Calculated properties

Task: estimate the PBE result for MnCoB8 [P2/m] (+3% biaxial strain in the (001) plane, other dimensions held).
Answer: net magnetization 0.1 μB/atom

Task: estimate the TPSS result for Fe₇Co₄Ni₃ [Pm, no. 6].
Answer: net magnetization 1.9 μB/atom

Q: What does PBEsol give for RhCo [R3̄m, no. 166] (remark: doubtful)?
A: The net magnetization is 1.0 μB/atom.

Q: What does PBE give for PdCrO₂ [R3̄m, no. 166] (under +2.4% shear between [0001] and [11̄00]) (remark: not the ground state)?
A: The net magnetization is 0.7 μB/atom.

Task: estimate the PBEsol result for SrBeTiPb2 [P4/nmm] (remark: doubtful).
Answer: net magnetization 0.2 μB/atom

Measurements on CrSiTe3 (R-3) find a saturation moment per atom of 0.56 μB (single crystal, 2 K, vibrating sample magnetometry).
Q: What does rev-vdW-DF2 give for CrSiTe₃ [R3̄, no. 148]?
A: The net magnetization is 0.6 μB/atom.

Q: What does LAK give for PtCoPd [I4mm, no. 107]?
A: The net magnetization is 0.9 μB/atom.

Q: What does PBE give for Heusler ZnCo₂Ge?
A: The net magnetization is 0.0 μB/atom.

Q: What does PBEsol give for a sheet of VSn₂PtS₈?
A: The net magnetization is 0.1 μB/atom.

Task: estimate the PBEsol result for Ir₂Co₅Ni [C2/m, no. 12] (-0.8% axial strain in the [100] direction).
Answer: net magnetization 1.1 μB/atom

Q: What does PBE give for T′-Pr₂CuO₄?
A: The net magnetization is 0.5 μB/atom.

Q: What does PW91 give for AuMnS₂ [R3̄m, no. 166]?
A: The net magnetization is 0.0 μB/atom.

Task: estimate the MS2 result for FeCo₂ [P3̄m1, no. 164].
Answer: net magnetization 2.0 μB/atom

Task: estimate the LDA result for Pd2NiZn [Pmm2].
Answer: net magnetization 0.1 μB/atom

Q: What does PBE give for Co₃Cu₂ [C2/m, no. 12]?
A: The net magnetization is 1.0 μB/atom.

Q: What does AM05+U give for CaMnF₄ [I4/mcm, no. 140]?
A: The net magnetization is 0.8 μB/atom.

Q: What does PBE give for RbCuMnS₂ [I4̄m2, no. 119] (biaxial ε_∥ = -4.5%, (001) plane)?
A: The net magnetization is 1.0 μB/atom.

Task: estimate the PBE result for ordered Sr₀.₅Ca₀.₅RuO₃ [I4̄2m, no. 121].
Answer: net magnetization 0.3 μB/atom

Task: estimate the PBE result for V₃Co₄NiSi₄ [Pm, no. 6] (-2.4% (001) biaxial strain, out-of-plane dimension fixed).
Answer: net magnetization 0.1 μB/atom

As measured, unstrained Li2CoCl4 (Cmmm) has a saturation moment per atom of 0.34 μB (powder, in a saturating field, 2.5 K, SQUID magnetisation at 70 kOe).
Q: What does LDA (VWN)+U give for Li₂CoCl₄ [Cmmm, no. 65] (+0.5% axial strain in the [010] direction)?
A: The net magnetization is 0.4 μB/atom.

Q: What does PBEsol give for C14 Laves phase TiFe2 [P63/mmc]?
A: The net magnetization is 0.4 μB/atom.

Q: What does r2SCAN give for VTaSe4 [P-6m2] (+0.8% biaxial strain in the (0001) plane)?
A: The net magnetization is 0.2 μB/atom.

Task: estimate the PBEsol result for VMnB2 [Amm2].
Answer: net magnetization 0.3 μB/atom

Q: What does LDA give for Fe4Co3Ni [Cmmm]?
A: The net magnetization is 2.1 μB/atom.